According to PBEsol, Ba2Si in Fm-3m (-1.5% isotropic strain within the (001) plane) has a crystallographic density Dx of 4.284 g/cc, a mean nearest-neighbour (NN) spacing of 3.366 angstrom, a shortest Ba nearest-neighbour distance of 3.366 angstrom, a longest Ba bond length in the first coordination shell of 3.366 angstrom and an out-of-plane strain ε⊥ for the (001) orientation of 0.679 %.
At the PBEsol level, AlGaLu2S5O in Cm shows a crystallographic density Dx of 5.334 g/cc, a mean nearest-neighbour (NN) spacing of 2.283 angstrom, an a-axis length of 15.10 angstrom, a lattice constant b of 3.562 angstrom, a length of lattice vector c of 7.501 angstrom and a conventional-cell β of 106.0 degrees.
At the PBE level, MgSrBr4 in R-3m shows a crystallographic density Dx of 3.889 g/cc, a mean nearest-neighbour (NN) spacing of 2.850 angstrom, an a-axis length of 5.349 angstrom, a length of lattice vector c of 22.31 angstrom and a mean distance between the Br site and its first-shell neighbors of 3.158 angstrom.
At the PBEsol level, Pb6SSe2Te3 in P3m1 shows a crystallographic density Dx of 6.457 g/cc, a mean nearest-neighbour (NN) spacing of 2.908 angstrom, an a-axis length of 4.266 angstrom, a length of lattice vector c of 29.64 angstrom and an average nearest-neighbor distance at the 4-coordinate Pb site of 3.031 angstrom.
At the PBEsol level, TiCo in Pm-3m shows a crystallographic density Dx of 7.001 g/cc, a mean nearest-neighbour (NN) spacing of 2.543 angstrom, an a-axis length of 2.937 angstrom and an average nearest-neighbor distance at the 8-coordinate Co site of 2.543 angstrom. In the lab, TiCo (Pm-3m) shows a = 2.993 Å (B2).
At the PBE level, B2 CsBr shows a crystallographic density Dx of 4.163 g/cc, a mean nearest-neighbour (NN) spacing of 3.806 angstrom, an a-axis length of 4.395 angstrom and an average nearest-neighbor distance at the 8-coordinate Cs site of 3.806 angstrom. In the lab, it shows a density of 4.44 g/cm³ (CsCl type, 293 K) and a = 4.295 Å (CsCl type, powder, 301 K, X-ray diffraction).
At the PBEsol level, VPbSe3 in Pm-3m (remark: not the ground state) shows a crystallographic density Dx of 7.185 g/cc, a mean nearest-neighbour (NN) spacing of 2.628 angstrom, an a-axis length of 4.855 angstrom and an average nearest-neighbor distance at the 2-coordinate Se site of 2.427 angstrom.
At the PBE level, NiO in P42/mnm shows a crystallographic density Dx of 5.201 g/cc, a mean nearest-neighbour (NN) spacing of 1.920 angstrom, an a-axis length of 5.556 angstrom, a length of lattice vector c of 3.090 angstrom and an average nearest-neighbor distance at the 4-coordinate Ni site of 1.946 angstrom. Experiment gives NiO (fcc, Fm-3m) a density of 6.72 g/cm³.
According to PBE, In2CaSi2O8 in P-3c1 has a crystallographic density Dx of 3.795 g/cc, a mean nearest-neighbour (NN) spacing of 1.754 angstrom, an a-axis length of 5.395 angstrom, a length of lattice vector c of 15.76 angstrom and an average nearest-neighbor distance at the 4-coordinate In site of 2.069 angstrom.
According to PBE, anti-Ruddlesden-Popper Sr4Sb2O has a crystallographic density Dx of 4.649 g/cc, a mean nearest-neighbour (NN) spacing of 2.872 angstrom, an a-axis length of 5.005 angstrom, a length of lattice vector c of 17.40 angstrom and an average nearest-neighbor distance at the 9-coordinate Sb site of 3.506 angstrom.
According to PBE, GaB3P4 in P-43m has a crystallographic density Dx of 3.398 g/cc, a mean nearest-neighbour (NN) spacing of 2.057 angstrom, an a-axis length of 4.798 angstrom and an average nearest-neighbor distance at the 4-coordinate B site of 2.032 angstrom.
According to PBEsol, VNbTi2Se8 in Pmmm has a crystallographic density Dx of 5.581 g/cc, a mean nearest-neighbour (NN) spacing of 2.467 angstrom, an a-axis length of 3.408 angstrom, a lattice constant b of 8.688 angstrom, a length of lattice vector c of 8.756 angstrom and an average nearest-neighbor distance at the 3-coordinate Se site of 2.504 angstrom.
At the PBEsol level, CdSiSb2 in P4/mmm shows a crystallographic density Dx of 7.080 g/cc, a mean nearest-neighbour (NN) spacing of 3.017 angstrom, an a-axis length of 3.455 angstrom, a length of lattice vector c of 7.546 angstrom and an average nearest-neighbor distance at the 8-coordinate Cd site of 3.244 angstrom.
At the PBE level, CrTiSb in P-62m shows a crystallographic density Dx of 6.936 g/cc, a mean nearest-neighbour (NN) spacing of 2.683 angstrom, an a-axis length of 6.793 angstrom, a length of lattice vector c of 3.983 angstrom and a mean distance between the Sb site and its first-shell neighbors of 2.727 angstrom.
According to rev-vdW-DF2, SrO in P4/nmm has a crystallographic density Dx of 5.165 g/cc, a mean nearest-neighbour (NN) spacing of 2.452 angstrom, an a-axis length of 4.429 angstrom, a length of lattice vector c of 3.396 angstrom and an average nearest-neighbor distance at the 4-coordinate Sr site of 2.452 angstrom. Experimentally, SrO (Fm-3m) has a density of 5.009 g/cm³ (298 K).
At the PBEsol level, Hf2GeSiO8 in P-4m2 shows a crystallographic density Dx of 3.373 g/cc, a mean nearest-neighbour (NN) spacing of 1.721 angstrom, an a-axis length of 5.880 angstrom, a length of lattice vector c of 8.338 angstrom and an average nearest-neighbor distance at the 4-coordinate Hf site of 1.922 angstrom.
At the PBE level, CdS in P63/mmc (under 3 GPa) shows a crystallographic density Dx of 5.896 g/cc, a mean nearest-neighbour (NN) spacing of 2.730 angstrom and a shortest interatomic distance involving Cd of 2.730 angstrom. Experiment gives CdS (wurtzite, zincblende) at ambient pressure a density of 4.82 g/cm³ (300 K).
According to PBE, PtNa2C2 in P-3m1 has a crystallographic density Dx of 4.684 g/cc, a mean nearest-neighbour (NN) spacing of 1.981 angstrom, an a-axis length of 4.566 angstrom, a length of lattice vector c of 5.205 angstrom and an average nearest-neighbor distance at the 3-coordinate Na site of 2.696 angstrom. In the lab, PtNa2C2 (P-3m1) shows a = 4.503, c = 5.205 Å (powder).
At the PBEsol level, TiTaC2 in R-3m shows a crystallographic density Dx of 10.05 g/cc, a mean nearest-neighbour (NN) spacing of 2.179 angstrom, an a-axis length of 3.095 angstrom, a length of lattice vector c of 15.11 angstrom and an average nearest-neighbor distance at the 6-coordinate Ti site of 2.173 angstrom.
At the PBEsol level, TaC in P63/mmc (at 3 GPa) shows a crystallographic density Dx of 12.55 g/cc, a mean nearest-neighbour (NN) spacing of 2.123 angstrom and a shortest interatomic distance involving Ta of 2.123 angstrom. In experiments on TaC (face-centred cubic, Fm-3m) at ambient pressure, the density is 14.3 g/cm³.
According to PBE, Sn2CaPbO6 in P4/mmm has a crystallographic density Dx of 7.029 g/cc, a mean nearest-neighbour (NN) spacing of 2.207 angstrom, an a-axis length of 4.093 angstrom, a length of lattice vector c of 8.189 angstrom and an average nearest-neighbor distance at the 12-coordinate Pb site of 2.932 angstrom.
According to PBEsol, NbRuO4 in I-4m2 has a crystallographic density Dx of 6.081 g/cc, a mean nearest-neighbour (NN) spacing of 1.991 angstrom, an a-axis length of 3.966 angstrom, a length of lattice vector c of 8.958 angstrom and an average nearest-neighbor distance at the 6-coordinate Ru site of 2.029 angstrom.
At the PBE level, Ti3P2Te3 in P-62m shows a crystallographic density Dx of 6.064 g/cc, a mean nearest-neighbour (NN) spacing of 2.726 angstrom, an a-axis length of 7.924 angstrom, a length of lattice vector c of 2.963 angstrom and an average nearest-neighbor distance at the 3-coordinate Te site of 2.782 angstrom.
According to PBE, Chevrel-phase LaMo6Se8 has a crystallographic density Dx of 6.984 g/cc, a mean nearest-neighbour (NN) spacing of 2.580 angstrom, an a-axis length of 9.570 angstrom, a length of lattice vector c of 12.11 angstrom and an average nearest-neighbor distance at the 2-coordinate La site of 2.939 angstrom. Experiment gives LaMo6Se8 (R-3) a = 9.52, c = 12 Å (rhombohedral, hexagonal axes).
According to PBEsol, PbZrSi3Ge5 in P1 has a crystallographic density Dx of 5.895 g/cc, a mean nearest-neighbour (NN) spacing of 2.498 angstrom, an a-axis length of 5.506 angstrom, a lattice constant b of 6.401 angstrom, a length of lattice vector c of 6.644 angstrom and an average nearest-neighbor distance at the 4-coordinate Zr site of 2.730 angstrom.
According to PBE, Mg2HgS3 in P63mc has a crystallographic density Dx of 3.930 g/cc, a mean nearest-neighbour (NN) spacing of 2.487 angstrom, an a-axis length of 4.102 angstrom, a length of lattice vector c of 20.03 angstrom and an average nearest-neighbor distance at the 4-coordinate Mg site of 2.481 angstrom.
According to rev-vdW-DF2, Sn5C4Ge in R3m has a crystallographic density Dx of 6.269 g/cc, a mean nearest-neighbour (NN) spacing of 2.153 angstrom, an a-axis length of 3.263 angstrom, a length of lattice vector c of 61.54 angstrom and a mean distance between the Sn site and its first-shell neighbors of 2.792 angstrom.
According to PBEsol, wurtzite GaSb has a crystallographic density Dx of 5.603 g/cc, a mean nearest-neighbour (NN) spacing of 2.638 angstrom, an a-axis length of 4.300 angstrom, a length of lattice vector c of 7.088 angstrom and an average nearest-neighbor distance at the 4-coordinate Sb site of 2.641 angstrom. As measured, GaSb (cubic, F-43m) has a density of 5.61 g/cm³.
According to LDA, Zn3Sn2MgSe6 in P31m has a crystallographic density Dx of 4.975 g/cc, a mean nearest-neighbour (NN) spacing of 2.490 angstrom, an a-axis length of 6.890 angstrom, a length of lattice vector c of 7.564 angstrom and an average nearest-neighbor distance at the 4-coordinate Sn site of 2.840 angstrom.
According to r²SCAN, SnTiCa2O6 in P4/mmm has a crystallographic density Dx of 4.640 g/cc, a mean nearest-neighbour (NN) spacing of 2.112 angstrom, an a-axis length of 5.570 angstrom, a length of lattice vector c of 3.954 angstrom and an average nearest-neighbor distance at the 12-coordinate Ca site of 2.789 angstrom.
According to PBE, rock-salt ZnO in Fm-3m (started as rocksalt) has a crystallographic density Dx of 6.658 g/cc, a mean nearest-neighbour (NN) spacing of 2.165 angstrom, an a-axis length of 4.330 angstrom and a shortest interatomic distance involving Zn of 2.165 angstrom. Measurements on it find a density of 6.91 g/cm³ (rock salt) and a = 4.28 Å (powder, energy-dispersive synchrotron X-ray diffraction).
According to r²SCAN, AlGa in Pnma has a crystallographic density Dx of 4.513 g/cc, a mean nearest-neighbour (NN) spacing of 2.619 angstrom, an a-axis length of 5.566 angstrom, a lattice constant b of 3.866 angstrom, a length of lattice vector c of 6.613 angstrom and an average nearest-neighbor distance at the 10-coordinate Al site of 2.825 angstrom.